* Ca8Co in Fm-3m, +0.75% uniaxial deformation along [110]: HSE06 volume 39.1 Å³ per atom
* PbGe3Si14C2 in Pm, (100) plane strained biaxially by +1%: N12 volume 19.0 Å³ per atom
* WOBr2I2 in P-1: HSE06 calculated band gap 0.33 eV
* Ta5Mn4Ni in P4/mmm: PBEsol volume 13.9 Å³ per atom
* Ta5Ni in Cmmm: r2SCAN formation energy 0.01 eV per atom
* RhCu2Al4 in Cmmm, (001) plane strained biaxially by +1%: r2SCAN volume 14.4 Å³ per atom
* SbSe2 in C2/m, (001) plane strained biaxially by -1%: DD-RSH-CAM calculated band gap 1.07 eV
* willemite-II silicon nitride, (001) plane strained biaxially by +0.5%: GFN1-xTB (tight binding) calculated band gap 4.54 eV; vs experiment: unstrained Si3N4 (amorphous): band gap 5.0 eV (approximate value)
* CN6O in Pnma: r2SCANh onset of strong absorption (10 per μm) 4.774 eV, reflectance at 589 nm 9.662 %, refractive index at 589 nm 1.902, extinction coefficient at 589 nm 0.000, refractive index at 193 nm 1.378, extinction coefficient at 193 nm 0.132
* SnSi2O6 in C222, with the lattice vectors of Si2GeO6: PBEsol electron effective mass 0.63 electron masses
* ScIn3S6 in R-3: HSE06 calculated smallest direct gap 2.244 eV
* C4H4I2CdN2 in C2/c: HSE06+D3(BJ) (remark: doubtful: it includes the strain energy of another functional's geometry) formation energy -0.17 eV per atom
* CdI2-type silicon disulfide: rev-vdW-DF2 volume 18.2 Å³ per atom; vs experiment: SiS2 (I-42d): volume 21.34 Å³/atom (diffraction)
* Cs2Hg2Br2I3Cl in Pm: r2SCAN calculated smallest direct gap 2.536 eV
* BaIn4GeSi2 in P4/mmm: SevenNet-0 (machine-learned potential) shear modulus (Hill average) 5.64 GPa, Young's modulus (Hill average) 16.14 GPa, elastic constant C11 48.78 GPa, elastic constant C12 31.69 GPa, elastic constant C13 35.99 GPa, elastic constant C33 50.41 GPa
* rutile-type ruthenium dioxide: r2SCAN elastic constant C33 575.9 GPa, elastic constant C44 121.8 GPa, Poisson's ratio (Hill average) 0.337
* CoNiIn12 in I4/mmm, +1.5% biaxial strain in (110), no Poisson relaxation: PBEsol (remark: doubtful) energy relative to the unstrained cell 3.863 meV/atom
* C18H18Br2N2O2 in P-1: r2SCAN+D3(BJ) lattice constant a 4.996 Å, lattice constant b 8.266 Å, lattice constant c 10.46 Å, density 1.793 g/cm³, mean distance to the nearest neighbour 1.161 Å, shortest distance from Br to its first shell of neighbours 1.904 Å; vs experiment: a = 4.946, b = 8.66, c = 10.729 Å (single crystal, 296 K, single-crystal X-ray diffraction, on the paper's own axes)
* Cs2MgCdAg2S4 in C222: WC (remark: doubtful) hole mass (harmonic mean over directions) 1.003 m_e
* ScHf2VC4 in P2/m: r2SCAN density 9.028 g/cm³, mean distance to the nearest neighbour 2.219 Å, lattice constant a 5.491 Å, lattice constant b 3.201 Å, lattice constant c 5.548 Å, β of the conventional cell 109.2 °
* KLiTlAs in R3m, on the lattice of KLiTlSb: PBEsol shear modulus (Hill average) 6.37 GPa, Young's modulus (Hill average) 15.84 GPa, elastic constant C11 23.68 GPa, elastic constant C12 7.92 GPa, elastic constant C13 4.65 GPa
* Y2Co5P2 in P4/mmm: WC spin polarisation near the Fermi level -35.46 %, largest spin moment on one atom 0.484 μB
* HfTi2N in Cmc21: MACE-MPA-0 (machine-learned potential) volume 14.9 Å³ per atom
* ZnHgSSe in P3m1, -4.5% biaxial strain in the (10-10) plane: PBEsol volume 22.9 Å³ per atom